Task: estimate the DFT-PBEsol result for GaAlN2 in P4/mmm.
Answer: cell volume per atom 9 Å³/atom

Task: estimate the DFT-PBEsol result for AgLiSb2F12 in R-3m (at 5 GPa).
Answer: cell volume per atom 15 Å³/atom

Q: What does PET-OMat-S (machine-learned potential) give for Pb8SnSiGe2 in I4/mmm?
A: The cell volume per atom is 33 Å³/atom.

Task: estimate the DFT-PBE result for SnGeO2S2 in Cmmm (at 12 GPa).
Answer: cell volume per atom 14 Å³/atom

Task: estimate the PET-OMat-S (machine-learned potential) result for Ag5NiSn2 in Pmmn (-1.6% biaxial strain in the (100) plane).
Answer: cell volume per atom 18 Å³/atom

Q: What does SevenNet-l3i5 (machine-learned potential) give for BaAg2Se2 in P-3m1?
A: The cell volume per atom is 28 Å³/atom.

Task: estimate the RPBE result for GeSc2TiO6 in R3.
Answer: cell volume per atom 12 Å³/atom

Q: What does DFT-PBEsol give for TiO2 in P3221?
A: The cell volume per atom is 20 Å³/atom.
In experiments on TiO2 (P42/mnm), the volume is 10.41 Å³/atom (diffraction).

Task: estimate the PBE+D3(BJ) result for monoclinic indium(II) selenide in C2/m (at 1.5 GPa).
Answer: cell volume per atom 25 Å³/atom

Q: What does DFT-PBE give for CdHgBe3Se5 in Imm2 (-2.4% uniaxial strain along [100])?
A: The cell volume per atom is 22 Å³/atom.

Task: estimate the MACE-MPA-0 (machine-learned potential) result for NiAg in R-3m.
Answer: cell volume per atom 15 Å³/atom

Task: estimate the SevenNet-l3i5 (machine-learned potential) result for B11 TiCu.
Answer: cell volume per atom 14 Å³/atom
Measurements on it find a volume of 14.22 Å³/atom (diffraction).

Task: estimate the CHGNet 0.3.0 (machine-learned potential) result for CuSn2 in Amm2 (at 1.5 GPa).
Answer: cell volume per atom 22 Å³/atom

Task: estimate the DFT-PBEsol result for CdHgSeTe in P3m1.
Answer: cell volume per atom 32 Å³/atom

Q: What does DFT-r2SCAN give for o-Ni4B3 (-3% biaxial strain in the (001) plane)?
A: The cell volume per atom is 8 Å³/atom.
Experiment gives unstrained Ni4B3 (Pnma) a volume of 8.36 Å³/atom (diffraction).

Q: What does DFT-PBE give for Fe3Co2Pt in P-3m1?
A: The cell volume per atom is 13 Å³/atom.

Q: What does rev-vdW-DF2 give for Cr2OSI2 in Pmm2 (at 1 GPa)?
A: The cell volume per atom is 22 Å³/atom.

Q: What does PET-OMAD-S (machine-learned potential) give for Na2SiO3 in Cmc21?
A: The cell volume per atom is 13 Å³/atom.
Experimentally, it has a volume of 12.58 Å³/atom (diffraction).

Q: What does vdW-DF-cx give for K3RbSeO4 in R3m?
A: The cell volume per atom is 22 Å³/atom.

Q: What does DFT-PBE give for Ca3Co8Sb4 in Fm-3m?
A: The cell volume per atom is 17 Å³/atom.

Q: What does optB88-vdW give for KLaTi2O6 in Amm2?
A: The cell volume per atom is 12 Å³/atom.

Q: What does PBE+D3(BJ) give for W2Se3Te in P-3m1 (P-3m1 order with 24% unlike pairs)?
A: The cell volume per atom is 21 Å³/atom.

Q: What does DFT-PBE give for Ta2NbC3 in P-3m1 (at 3 GPa)?
A: The cell volume per atom is 11 Å³/atom.

Task: estimate the MACE-MPA-0 (machine-learned potential) result for MoPb2 in P6422.
Answer: cell volume per atom 23 Å³/atom

Q: What does SevenNet-0 (machine-learned potential) give for ZnCdSe2 in R3m?
A: The cell volume per atom is 27 Å³/atom.

Task: estimate the RPBE result for CoGeTe2 in C2/m.
Answer: cell volume per atom 23 Å³/atom

Q: What does DFT-PBEsol give for Ge3Si5 in Amm2 (+2% biaxial strain in the (100) plane)?
A: The cell volume per atom is 22 Å³/atom.

Task: estimate the DFT-PBEsol result for NaLi3H8N4 in C2 (at 3 GPa).
Answer: cell volume per atom 8 Å³/atom

Q: What does DFT-PBE give for V6PtPd in P4/mmm (+1% biaxial strain in the (001) plane)?
A: The cell volume per atom is 14 Å³/atom.

Q: What does DFT (LDA) give for SnHfO3 in R-3 (-3% biaxial strain in the (0001) plane)?
A: The cell volume per atom is 15 Å³/atom.

Task: estimate the PET-OMat-S (machine-learned potential) result for SrLa2FeO6 in R-3.
Answer: cell volume per atom 15 Å³/atom

Task: estimate the PW91 result for hexagonal magnesium diboride.
Answer: cell volume per atom 10 Å³/atom
In experiments on MgB2 (P6/mmm), the volume is 9.68 Å³/atom (diffraction).